Simulation summary

* hexagonal Li3P (space group P63/mmc, No. 194), +3% biaxial strain in the (0001) plane, other dimensions held: PBE+D3 calculated band gap 0.79 eV
* Ge3S2Se4, sheet, on the lattice of Sn3S2Se4: GGA-PBEsol (remark: doubtful) IP 6.50 eV
* BrIKRb (space group P4/mmm, No. 123): GGA-PBE V/N 45.3 A^3/atom
* zinc blende AsGa, -1% uniaxial strain along [001]: WC (remark: without LO-TO splitting) highest phonon wavenumber at q = 0 (without LO–TO splitting) 268 cm⁻¹ [expt.: unstrained AsGa (F-43m): highest zone-centre phonon 269.1 cm⁻¹ (polycrystal, 295 K, micro-Raman)]